r²SCAN run on Mn2FeWO6 (space group R3) finished: average volume per atom = 11.0 Å³/atom
rev-vdW-DF2 run on rhombohedral As₂Te₂Se (space group No. 166) finished: average volume per atom = 26.7 Å³/atom
HSE06 run on tetragonal Mg₂VO₃ (space group No. 139) finished: average volume per atom = 9.5 Å³/atom
r2SCAN+rVV10 run on rock-salt PbTe finished: average volume per atom = 34.2 Å³/atom [measured: volume 29.18 Å³/atom (diffraction)]
r2SCAN+rVV10 run on monoclinic KAgBi₂O₄ (space group No. 12) finished: average volume per atom = 18.9 Å³/atom
r²SCAN run on monoclinic Mg₂CdWO₆ (space group No. 4) finished: average volume per atom = 10.8 Å³/atom
r2SCAN+rVV10 run on Pt3Bi4S2 (space group P31m) finished: average volume per atom = 23.7 Å³/atom
r²SCAN run on cubic MgIr₇ (space group No. 225) finished: average volume per atom = 14.2 Å³/atom